First-principles data

Crystal & Space group & System & Method & Result & measured \\
\hline
VSnPtSe$_{6}$ & #156 & ε_[11$\bar{2}$0] = +1%, uniaxial & rev-vdW-DF2 & density of states within about 0.2 eV of the Fermi energy 0.371 states/eV per atom; spin polarization around the Fermi energy 70.25 %; maximum local spin moment 1.433 μ_B; energy relative to the unstrained structure 0.518 meV per atom; uniaxial tensile stress (negative in compression) 0.752 GPa & - \\
rutile WO$_{2}$ & #136 & - & SCAN & atomic volume 10.9 Å³ per atom & WO2 (P21/c): volume 11.09 Å³/atom (diffraction) \\
In$_{3}$PAsSb & #44 & (001)-plane biaxial strain: -0.75% & PBEsol+D3 & energy relative to the unstrained structure 0.727 meV per atom; mean biaxial stress (tension positive) -0.539 GPa & - \\
BiScO$_{3}$ & #161 & (0001)-plane biaxial strain: -0.5% & GW (G0W0 from PBEsol) & theoretical smallest valence-to-conduction band gap at the same k-point 4.088 eV & - \\